{"compound": "InGa3Se4", "space_group": "P21/m", "system": "sheet, 1 layer", "method": "PBE+D3(BJ)", "ΔEf [eV per atom]": -0.47}
{"compound": "HfZr₂CN₂", "space_group": "#164", "method": "PBEsol", "ΔEf [eV per atom]": -1.66}
{"compound": "TaN", "space_group": "#189", "system": "(101̄0) surface, film thickness 15.1 Å", "method": "PW91", "work function [eV]": 3.49, "expt.": "TaN (phase not stated): work function = 4.3 eV (film, approximate, gate metal)"}
{"compound": "MoSeTe", "space_group": "#31", "system": "sheet, 4-layer slab", "method": "rVV10", "cleaving energy [J m⁻²]": 0.41}
{"compound": "zinc blende GaP", "system": "(110) surface, film thickness 5.8 Å", "method": "HSE06@PBE", "computed Eg (direct) [eV]": 1.541, "expt.": "bulk GaP (F-43m): smallest direct gap = 2.78 eV (E0 end point of the alloy series)"}
{"compound": "Cd4ZnS5", "space_group": "Cm", "method": "PET-OMAD-S (machine-learned potential)", "volume per atom [Å³ per atom]": 23.5}
{"compound": "TaMo₂", "space_group": "#69", "system": "(100) surface, film thickness 7.9 Å", "method": "PBEsol", "specific surface energy [J m⁻²]": 3.63}
{"compound": "Ge₃N₄", "space_group": "#220", "system": "C_N, 1 out of 16", "method": "rVV10", "remark": "doubtful: it includes the strain energy of another functional's geometry", "substitution energy [eV]": 2.06}
{"compound": "Fe2CoNi", "space_group": "P4/mmm", "method": "MACE-MPA-0 (machine-learned potential)", "remark": "without LO-TO splitting", "highest optical phonon frequency at Γ [cm⁻¹]": 248}
{"compound": "tetragonal WSi2", "space_group": "I4/mmm", "system": "(001) surface, 15.7 Å film", "method": "PBE", "density of electronic states g(E) within roughly 0.2 eV on either side of the Fermi level [states/eV per atom]": 0.392}
{"compound": "TiSTe", "system": "neutral Te_Ti in a sheet, in-plane strain εxx = εyy = +3%, 36 atoms per cell, elemental reference states", "method": "MACE-MPA-0 (machine-learned potential)", "defect formation enthalpy ΔHf [eV]": 3.45}
{"compound": "SnSi₃Ge₄", "space_group": "#215", "method": "PBEsol", "volume per atom [Å³ per atom]": 23.0}
{"compound": "InAlAsSb", "space_group": "#160", "system": "neutral Sb_As, -1.2% biaxial strain in the (0001) plane of the ordered structure, 28-atom supercell", "method": "PW91", "computed occupied-unoccupied gap [eV]": 0.186}
{"compound": "InGa₂PAs₂", "space_group": "#156", "system": "(112̄0) surface, film thickness 6.1 Å", "method": "HSE06", "computed bandgap [eV]": 0.98}
{"compound": "CaMg", "space_group": "#166", "method": "PET-OMat-S (machine-learned potential)", "volume per atom [Å³ per atom]": 32.6}
{"compound": "Ni₂AuInBi", "space_group": "#156", "system": "neutral Bi_Ni (next to 3 Au, 3 Bi, 2 In and 3 Ni), 30-atom supercell, referenced to the pure elements", "method": "PBE", "remark": "doubtful: it includes the strain energy of another functional's geometry", "defect formation enthalpy ΔHf [eV]": 3.33}